Calculated properties

Q: What does DFT (r2SCAN) give for orthorhombic NiPV(1 1 1) surface [Pnma]?
A: The work function is 4.34 eV.

Q: What does HSE06 with spin-orbit coupling give for orthorhombic CaN6 [Fddd]?
A: The theoretical band gap is 4.80 eV.

Task: estimate the Boltzmann transport at a constant relaxation time (r2SCAN's bands fitted to HSE06's, with spin-orbit coupling) result for tetragonal Cu2HgS4Si [I-42m] (temperature: 600, bands: hse06, doping: 19).
Answer: Seebeck coefficient with 10¹⁹ electrons per cm³ at 600 K from the bands alone -208 μV/K, conductivity mass with 10¹⁹ electrons per cm³ at 600 K 0.26 mₑ, complexity factor with 10¹⁹ electrons per cm³ at 600 K 0.9, peak power factor with electrons at 600 K for 10 fs 5.5 μW/(cm K²), peak power factor with electrons at 600 K for 10 fs along the best axis 6.8 μW/(cm K²) and ratio of the best axis's peak power factor with electrons at 600 K to the worst axis's at that doping 2.4

Task: estimate the hybrid DFT (HSE06) result for trigonal MgO8Zn7 [P3m1].
Answer: lattice thermal conductivity along a at 300 K by the Boltzmann equation in HSE06 33.26 W/(m K), lattice thermal conductivity along b at 300 K by the Boltzmann equation in HSE06 33.26 W/(m K), lattice thermal conductivity along c at 300 K by the Boltzmann equation in HSE06 37.25 W/(m K), free path beyond which half of the heat is carried at 300 K by the Boltzmann equation in HSE06 205.3 nm, mean lattice thermal conductivity with one isotope of each element at 300 K by the Boltzmann equation in HSE06 37.24 W/(m K) and share of the heat-carrying phonons' scattering that is by four-phonon collisions at 300 K by the Boltzmann equation in HSE06 9.0 %

Task: estimate the DFT (r2SCAN) result for CuIn5S8 [P-42m].
Answer: density 4.26 g/cm³, energy above competing phases 38 meV/atom and cohesive energy 3.52 eV/atom
As measured, Cu0.5In2.5S4 (alloy, spinel, Fd-3m) has a density of 4.85 g/cm³ (X-ray density).

Q: What does hybrid DFT (HSE06) give for orthorhombic AsPrTe [Pnma] (remark: 4f levels left out)?
A: The theoretical band gap is 0.44 eV.

Q: What does r2SCAN with the coupling to phonons give for orthorhombic N4OTi5 [Immm]?
A: The Sommerfeld coefficient γ in r2SCAN, with any correction for spin-orbit coupling is 25.78 mJ/(mol K²).

Q: What does hybrid DFT (HSE06) give for triclinic Bi6O12Zr [P1]?
A: The energy of formation is -1.39 eV per atom.

Q: What does AMSET without the carriers' screening of phonons (r2SCAN's bands fitted to HSE06's, with spin-orbit coupling) give for tetragonal Cu2S [P43212]?
A: The share of polar phonons in the pure crystal's scattering of holes at 600 K is 88 %, the ratio of the best axis's peak power factor with holes at 600 K by AMSET to the worst axis's at that doping is 1.7, the peak power factor with holes at 600 K by AMSET along the best axis is 51.2 μW/(cm K²), the conductivity with 10¹⁹ holes per cm³ at 600 K by AMSET is 10 S/cm and the mobility with 10¹⁹ holes per cm³ at 600 K by AMSET is 6 cm²/(V s).

Q: What does DFT (r2SCAN) give for cubic Al7Mg [Fm-3m]?
A: The ratio of the second-greatest to the greatest of the three principal plasma energies is 1, the share of sunlight that a flat surface absorbs is 12 %, the transmittance of daylight through a film 10 nm thick is 7.2 %, the plasmonic quality −ε1/ε2 at 555 nm is 2.20, the reflectance at 555 nm is 89 % and the contrast of the reflectance between polarisations at 555 nm is 0 points.

Q: What does r2SCAN+D4 give for triclinic Ag10O13Si4 [P-1]?
A: The density is 6.43 g/cm³ and the energy above competing phases is 19 meV/atom.

Q: What does r2SCAN+D4 give for monoclinic AsSe2 [C2]?
A: The theoretical band gap is 1.33 eV.

Q: What does r2SCAN+rVV10 give for cubic AsMnNi6 [Fm-3m]?
A: The largest atomic moment is 3.54 μB, the magnetisation is 0.90 T, the size of the spin polarisation at Fermi level is 25 % and the lead of parallel spins over the best other order is 33 meV per magnetic atom.

Task: estimate the r2SCANh result for cubic Bi4Ge3O12 [I-43d].
Answer: electronic permittivity 3.99, lowest optical vibration at Γ 52 cm⁻¹ and highest vibration at Γ, with the longitudinal shift 833 cm⁻¹
When it is measured, the electronic permittivity is 4.335 (cubic eulytite, single crystal, 300 K, IR reflectivity).

Task: estimate the r2SCAN+rVV10 result for triclinic InLa3Te6 [P-1].
Answer: lowest optical vibration at Γ 33 cm⁻¹, highest vibration at Γ, with the longitudinal shift 182 cm⁻¹ and mean frequency of the polar vibrations 96 cm⁻¹

Q: What does DFT (r2SCAN) give for triclinic Hf7O16Zr(-3 1 1) surface [P-1]?
A: The surface energy is 1.45 J/m².

Q: What does r2SCAN+rVV10 give for rhombohedral Bi4CdGa4S [R3m]?
A: The density is 6.91 g/cm³, the cohesive energy is 2.79 eV/atom and the states at Fermi level is 0.02 per eV per atom.

Task: estimate the a fit to the RPA's screening (on r2SCAN's bands) result for BaSrPb2O6 [Pmc21].
Answer: inverse range of the screening 1.32 Å⁻¹

Q: What does r2SCAN+rVV10, without spin-orbit coupling, over all directions give for monoclinic CsSe3SiTl [C2/m]?
A: The mean electron mass is 0.98 electron masses.

Q: What does r2SCANh give for orthorhombic O3SrZn2 [Immm]?
A: The electronic permittivity is 3.92, the lowest optical vibration at Γ is 98 cm⁻¹ and the highest vibration at Γ, with the longitudinal shift is 660 cm⁻¹.

Task: estimate the DFT (r2SCAN) result for orthorhombic Al2Au5Cd(1 0 5) surface [Immm].
Answer: surface energy 0.80 J/m²

Task: estimate the DFT (r2SCAN) result for tetragonal In2TiZr9 [P4/mmm].
Answer: shear modulus 49 GPa and Young's modulus 125 GPa

Q: What does derived from AMSET without the carriers' screening of phonons (r2SCAN's bands fitted to HSE06's, with spin-orbit coupling), and from the phonons' Boltzmann equation (r2SCAN+rVV10) give for monoclinic BiScTe3 [P2/m] (temperature: 600, bands: hse06, carriers: electrons, doping: 19)?
A: The peak figure of merit with electrons at 600 K for the lattice scaled from 300 K is 0.369.

Q: What does PBEsol, with the gap widened to HSE06's give for ScAlO3 perovskite [Pnma]?
A: The electronic permittivity with the gap widened to HSE06's is 3.9 and the static permittivity with the gap widened to HSE06's is 18.7.